Benchmark for YbAuIn2 (Cmcm)

Volume. In the lab it is 23.16 Å³/atom (diffraction). Calculations give 23.18 Å³/atom with DFT (r2SCAN), 23.03 Å³/atom with PET-OMat-S (machine-learned potential), 24.14 Å³/atom with MACE-MPA-0 (machine-learned potential), 24.05 Å³/atom with DFT (PBE), 22.93 Å³/atom with r²SCAN+SOC, 22.6 Å³/atom with DFT (PBEsol), 23.21 Å³/atom with rMS-RPBEl and 23.88 Å³/atom with hybrid DFT (HSE06).